How well do first-principles methods describe ThCr2Si2-type TbFe2Ge2?

Lattice constant c: calculated: DFT-PBEsol 9.833 Å | lab: 10.446 Å (CeAl2Ga2 type)
Net moment: calculated: r²SCAN+SOC 2.125 μB/atom; BEEF-vdW 1.388 μB/atom; DFT-PBEsol 1.373 μB/atom | lab: 1.7 μB (saturation moment per atom, in a saturating field, along c, 2 K, SQUID magnetisation at 70 kOe)
Lattice constant a: calculated: DFT-PBEsol 3.958 Å | lab: 3.976 Å (ThCr2Si2 type, powder, X-ray diffraction)